{"formula": "FeCuSr₂O₆", "sg": "Fm-3m, #225", "xc": "r²SCAN+rVV10", "formation energy from the elements [eV per atom]": -1.99}
{"formula": "Fe₂MnP₆", "sg": "Pnnm, #58", "xc": "PBE", "formation energy from the elements [eV per atom]": -0.53}
{"formula": "Sr4Fe3PtO12", "sg": "Im-3m", "xc": "PBE", "formation energy from the elements [eV per atom]": -1.83}
{"formula": "MnNaKO₂", "sg": "Cccm, #66", "xc": "r²SCAN", "formation energy from the elements [eV per atom]": -1.64}
{"formula": "GaI3", "sg": "I-42m", "measured": "GaI3 (P21/c): formation enthalpy = -239 kJ/mol (at 298 K)", "xc": "r²SCAN+D4", "formation energy from the elements [eV per atom]": -0.53}
{"formula": "FeNa₂OS", "sg": "P4/mmm, #123", "xc": "r²SCAN", "formation energy from the elements [eV per atom]": -1.14}
{"formula": "CoMg₂Y₃Si₃", "sg": "Amm2, #38", "xc": "r²SCAN", "formation energy from the elements [eV per atom]": -0.56}
{"formula": "ZnTe (zinc telluride)", "sg": "P-3m1, #164", "measured": "ZnTe (zincblende, F-43m): formation enthalpy = -120.5 kJ/mol (298 K)", "xc": "r²SCAN+rVV10", "formation energy from the elements [eV per atom]": -0.43}